At the PET-OMat-S+D3(BJ) (machine-learned potential) level, InGaN2 (P3m1) shows an energy of formation of -0.26 eV per atom.

At the GGA-PBEsol level, La2GeSiO7 (Cm) shows a hole mass (harmonic mean over directions) of 1.504 m_e.

According to revTPSS, Hf3C2N (C2/m) (biaxial ε∥ = +2.25%, (010) plane) has a density of states within about 0.4 eV of the Fermi level of 0.199 states/eV per atom, an energy relative to the unstrained cell of 21.14 meV/atom and a mean in-plane stress, positive in tension of 12.24 GPa.

According to GGA-PBEsol, CuInPCl (I212121) has a volume of 22.6 Å³ per atom.

At the PBE+U level, Ba3TiV2O9 (P-3m1) shows a net moment of 0.13 μB per atom.

At the DFT-LDA level, ZrGeO4 (Pmn21) (biaxial ε∥ = +1.5%, (100) plane) shows a hole mass (harmonic mean over directions) of 1.867 m_e.

According to MACE-MPA-0 (machine-learned potential), Y2Zr3Al3 (Amm2) (biaxial ε∥ = +2%, (010) plane) (remark: doubtful: it relaxed to a cell whose proportions differ from the given one's by over 8%) has an energy relative to the unstrained cell of 1.499 meV/atom and a mean in-plane stress, positive in tension of 0.514 GPa.

According to GGA-PBEsol, Mg3ZnSe4 (P-43m) (on the lattice of ZnCd3Se4) has a hole mass (harmonic mean over directions) of 0.409 m_e, a shear modulus (Hill average) of 18.13 GPa, a Young's modulus (Hill average) of 47.35 GPa, an elastic constant C11 of 55.68 GPa and an elastic constant C12 of 33.08 GPa.

According to PBE+D3(BJ), a sheet of Bi2SSeTe has a computed band gap of 1.29 eV.

According to r²SCAN, MgAuGa (P-62m) (-2% biaxial strain in the (11-20) plane) has a density of states within about 0.2 eV of the Fermi level of 0.272 states/eV per atom, an energy relative to the unstrained cell of 6.016 meV/atom and a mean in-plane stress, positive in tension of -2.624 GPa.

At the PBE+U level, Na4BaGdSi8 (Ima2) shows a largest spin moment on one atom of 7.040 μB.

According to GGA-PBE, NdLa (R-3m) (+1.5% biaxial strain in the (0001) plane) has a volume of 36.2 Å³ per atom.

At the PET-OMAD-S (machine-learned potential) level, Ruddlesden-Popper Sr2HfO4 (I4/mmm) (under uniaxial strain of +2% in the [100] direction) shows a volume of 15.1 Å³ per atom.

At the PBE+D3 level, InGa2Al3N6 (P3m1) (biaxial ε∥ = -0.8%, (10-10) plane) shows a computed smallest direct gap of 1.336 eV.

At the GGA-PBE level, HfSiO4 (Cmmm) shows a volume of 10.4 Å³ per atom. Experimentally, HfSiO4 (I41/amd) has a volume of 10.73 Å³/atom (diffraction).

At the MACE-MPA-0 (machine-learned potential) level, CoTe (P63/mmc) (biaxial ε∥ = +1.5%, (0001) plane) shows a volume of 18.1 Å³ per atom.